Ti<sub>5</sub>Cr (Cmmm, No. 65)
functional: DFT (r2SCAN)
cell volume per atom: 16.2 A^3/atom

LaCoO<sub>3</sub> (R-3c, No. 167)
functional: hybrid DFT (HSE06)
calculated E<sub>gap</sub>: 2.63 eV
measured: band gap = 0.3 eV (at an unstated temperature, by optical conductivity)

Sr<sub>2</sub>Pd<sub>2</sub>Ag (C2/c, No. 15)
functional: DFT (r2SCAN)
K<sub>0</sub>: 55 GPa

Zr<sub>2</sub>CoRh (Cmmm, No. 65)
functional: DFT (r2SCAN)
electronic DOS in a window of about ±0.2 eV centered on the Fermi energy: 0.844 states/eV per atom

Ni<sub>2</sub>Cu<sub>7</sub>Sn<sub>3</sub> (P3m1, No. 156), P = 5 GPa
functional: DFT (r2SCAN)
cell volume per atom: 13.2 A^3/atom

CO<sub>2</sub> (Pbcn, No. 60), P = 4 GPa
functional: HISS
calculated lowest direct band-gap energy E<sub>dir</sub>: 9.633 eV

WNi<sub>5</sub>PtCu<sub>5</sub> (Cm, No. 8)
functional: DFT (r2SCAN)
calculated E<sub>gap</sub>: 0.00 eV

Ta3TiMn8In4 (Pm-3m)
functional: DFT (PBEsol)
formation enthalpy: 0.03 eV/atom

MoWCo4Ni2 (Cmmm), +2.4% biaxial strain in the (010) plane
functional: r2SCAN+rVV10
cell volume per atom: 11.5 A^3/atom

O1-NiO2 (P-3m1), +1.6% uniaxial strain along [1-100]
functional: optB88-vdW
remark: doubtful: it relaxed to a cell whose proportions differ from the given one's by over 8%
cell volume per atom: 10.0 A^3/atom

NbSn<sub>3</sub>S<sub>2</sub>Se<sub>6</sub> (P2/m, No. 10)
functional: hybrid DFT (HSE06)
calculated E<sub>gap</sub>: 0.00 eV

Ga<sub>2</sub>Al<sub>4</sub>AsBi<sub>5</sub> (P3m1, No. 156)
functional: DFT (PBEsol)
unit cell dimension a: 4.413 angstrom
c: 21.55 angstrom
theoretical density: 6.246 g cm⁻³
average nearest-neighbour interatomic distance: 2.670 angstrom
smallest first-neighbour distance of arsenic: 2.476 angstrom
longest As bond length in the first coordination shell: 2.625 angstrom

InZrN<sub>2</sub> (Fd-3m, No. 227)
functional: MACE-MPA-0 (machine-learned potential)
cell volume per atom: 12.9 A^3/atom

VZnGa (P6<sub>3</sub>/mmc, No. 194), P = 6 GPa
functional: DFT (r2SCAN)
magnetic moment per atom: 0.48 μB/atom

LiRhSe<sub>2</sub> (P-3m1, No. 164), P = 8 GPa
functional: DFT (PBEsol)
remark: doubtful: the gap is so narrow that the bands may be crossed or inverted
calculated lowest direct band-gap energy E<sub>dir</sub>: 0.450 eV

MoSnSe<sub>4</sub> (Imm2, No. 44)
functional: hybrid DFT (HSE06)
maximum local spin moment: 1.504 Bohr magnetons

TaWZr2S8 (P3m1)
functional: HSE06+D3(BJ)
cell volume per atom: 19.3 A^3/atom

TaAs (I4<sub>1</sub>md, No. 109)
functional: r2SCAN+D3(BJ)-ATM
cell volume per atom: 17.2 A^3/atom

Cd5Hg2STe6 (Cm), -1.2% biaxial strain in the (001) plane
functional: hybrid DFT (HSE06)
unit cell dimension a: 14.98 angstrom
unit-cell edge length b: 4.525 angstrom
c: 13.89 angstrom
theoretical density: 6.245 g cm⁻³
average nearest-neighbour interatomic distance: 2.751 angstrom
smallest first-neighbour distance of tellurium: 2.813 angstrom

Y<sub>2</sub>Ni<sub>3</sub>MnGe<sub>4</sub> (P-4m2, No. 115)
functional: DFT (PBEsol)
remark: doubtful
spin polarisation in the vicinity of the Fermi level: 15.61 %

In<sub>2</sub>AlSe<sub>4</sub> (I-4, No. 82)
functional: DFT (r2SCAN)
cell volume per atom: 29.3 A^3/atom

Ca<sub>4</sub>ZnCu<sub>5</sub>Ga<sub>2</sub> (Amm2, No. 38)
functional: r2SCAN+D3(BJ)
remark: doubtful: it includes the strain energy of another functional's geometry
formation enthalpy: -0.26 eV/atom

CaPr<sub>2</sub>Sc<sub>2</sub>O<sub>7</sub> (I4/mmm, No. 139), constrained to the SrPr<sub>2</sub>Sc<sub>2</sub>O<sub>7</sub> lattice
functional: DFT (r2SCAN)
maximum local spin moment: 1.820 Bohr magnetons

Xe (P6<sub>3</sub>/mmc, No. 194)
functional: rVV10
cell volume per atom: 54.2 A^3/atom